Computed values

[r2SCAN] PbCs2Ge [P-42c]: formation energy per atom = -0.35 eV per atom
[Boltzmann equation in r2SCAN, with Zn's mass set to 24.3] Mg3ZnO8 [R-3], temperature: 300, mass of: Zn, mass: 24.3: wave-like tunneling fraction of the lattice thermal conductivity at 300 K from the Boltzmann transport equation in r2SCAN with the mass of one element altered = 3.00 %, four-phonon contribution to the total scattering rate of heat-carrying phonons at 300 K with one element's mass modified (BTE, r2SCAN) = 7.0 %, phonon MFP at 50% κL accumulation at 300 K from the r2SCAN BTE with the atomic mass of one element modified = 27.5 nm, a-axis lattice thermal conductivity κ_lat at 300 K with mass substitution on one element (r2SCAN, phonon BTE) = 28.93 W/(m·K), b-direction κph at 300 K from the Peierls–Boltzmann equation at the r²SCAN level, with one element assigned a different atomic mass = 28.93 W/(m·K), κph ∥ c (300 K, phonon BTE, DFT-r2SCAN, modified mass for one element) = 29.81 W/(m·K)
[r2SCAN+rVV10] PdK4 [Cmcm]: shear modulus = 3 GPa, tensile modulus = 8 GPa
[r2SCAN] Nb2Ta2MgLi2O8 [Pm]: atomic volume = 10.2 Å3/atom
[G0W0 with spin-orbit coupling] MoV2Bi2Cs2O12 [Cc]: calculated band gap = 4.71 eV
[r2SCAN+rVV10] OsRu2Ti3P3 [Cm] (remark: the magnetic order is undecided): largest site-resolved magnetic moment = 0.21 Bohr magnetons, μ_0M_s = 0.00 T, Fermi-level spin polarization magnitude = 0.00 %, energetic preference for ferromagnetism over the lowest-lying alternative ordering = -2 meV per magnetic atom
[GW (G0W0 from r2SCAN)] AlN [P4332]: calculated band gap = 2.21 eV [lab value: AlN (wurtzite, P63mc): band gap 6.1 eV (0 K)]
[r2SCAN+rVV10] InGe2SbTe6 [R3]: ρ = 5.93 g/cm3, decomposition energy (negative if stable) = -3 meV per atom, atomization energy per atom = 3.05 eV per atom
[r2SCAN+U] Ni2Sr3O5 [Immm]: formation energy per atom = -2.23 eV per atom
[r2SCAN] SrC3F [P-3m1]: formation energy per atom = -1.28 eV per atom
[r2SCAN+rVV10] SrSe3 [P4/n], temperature: 300: c-axis phonon thermal conductivity κph at T = 300 K (Boltzmann transport equation, r²SCAN meta-GGA) = 1.12 W/(m·K)
[r2SCAN+rVV10] ZnMgTe2 [P-4m2]: formation energy per atom = -0.76 eV per atom
[HSE06+D3] Zn2GeSiAs4 [I-42m]: net magnetic moment μ = 0.00 μB/atom
[r2SCAN] AgMg2Li [Fm-3m]: atomic volume = 18.3 Å3/atom
[r2SCAN+rVV10] MoAgIO6 [P-421m]: ρ = 5.55 g/cm3, atomization energy per atom = 4.18 eV per atom
[HSE06] Pd2MgBaO6 [P-31m]: calculated band gap = 3.46 eV
[r2SCAN] FeTi4Sb2 [I4/mcm]: largest site-resolved magnetic moment = 1.75 Bohr magnetons, μ_0M_s = 0.00 T, Fermi-level spin polarization magnitude = 0.00 %, energetic preference for ferromagnetism over the lowest-lying alternative ordering = -31 meV per magnetic atom
[r2SCAN] MnPd7 [P-6m2]: ρ = 11.06 g/cm3, decomposition energy (negative if stable) = 32 meV per atom, density of states at the Fermi energy = 1.05 per eV per atom
[r2SCAN] TiSiO4 [Cmc21]: shear modulus = 68 GPa, tensile modulus = 148 GPa
[r2SCAN] Th2NaSi6N11 [P4bm]: B0 = 147 GPa
[phonons at Γ and the response to a field (r2SCAN)] AuZnCuSiTe4 [I-4], temperature: 600, bands: hse06, carriers: holes, doping: 19: ε_static as supplied to AMSET = 14.5, effective energy of the polar optical phonons = 18 meV
[the Wannier-Mott model (on r2SCAN's masses and permittivity)] Ga2ZnON2 [P3m1] (remark: by the Wannier-Mott model): calculated exciton binding energy included in the optical gap = 0.07 eV
[r2SCAN+rVV10] TbIr4B4 [P42/n]: B0 = 257 GPa
[HSE06] monoclinic double perovskite HfMgLa2O6: calculated band gap = 6.19 eV
[r2SCAN] α-AlF3 [R-3c]: atomic volume = 10.7 Å3/atom [lab value: volume 10.90 Å³/atom (diffraction)]
[r2SCAN] Nb2ScO2N3 [Cmcm]: atomic volume = 13.0 Å3/atom
[r2SCAN] AuHg2 [I4/mcm], (100) surface (remark: perhaps lowered by a distortion): surface formation energy = 0.41 J m-2
[r2SCAN+rVV10] Ag2NOF7 [P1]: ρ = 4.36 g/cm3, decomposition energy (negative if stable) = -2 meV per atom, atomization energy per atom = 2.85 eV per atom
[HSE06] Ce3La2CaBa2O12 [Amm2]: maximum phonon frequency ω_max at Γ (HSE06, no NAC) = 594 cm-1, maximum IR mode intensity calculated with HSE06 = 4411 km/mol per formula unit, volume-normalized sum of all IR mode intensities calculated with HSE06 = 56.23 km/mol per Å³, fraction of the total IR intensity in the strongest line (HSE06) = 24 %, position of the strongest IR peak (HSE06) = 227 cm-1
[r2SCAN] Pa2O5 [R-3m], temperature: 300: κL along the highest-κ direction at 300 K (r2SCAN, BTE) = 7.90 W/(m·K), average lattice thermal conductivity κL at 300 K without isotope scattering (Boltzmann transport equation, r2SCAN) = 7.58 W/(m·K), relative weight of four-phonon processes in the scattering of heat-conducting phonons at 300 K (r2SCAN Boltzmann transport) = 4.9 %, κ-weighted median phonon MFP (r2SCAN, BTE, 300 K) = 17.7 nm, κph,a (300 K, r2SCAN BTE) = 7.90 W/(m·K), κL along b at 300 K (r2SCAN, phonon BTE) = 7.90 W/(m·K)
[r2SCAN] MgB2C2 [Pbcn]: formation energy per atom = -0.20 eV per atom
[r2SCAN+rVV10] Ge7Se8 [Amm2]: ρ = 4.73 g/cm3, decomposition energy (negative if stable) = 33 meV per atom, atomization energy per atom = 3.55 eV per atom